formula	symmetry	functional	result	measured
indium tribromide	R$\bar{3}$c, No. 167	r2SCAN+rVV10	mean atomic volume 29 Å³ per atom	InBr3 (C2/m): volume = 30.33 Å³/atom (diffraction)
BaCdO2	Pnma	DFT-r2SCAN	calculated density 6.91 g/cm³; energy relative to the most stable decomposition products -22 meV per atom; cohesion energy 4.25 eV atom⁻¹	-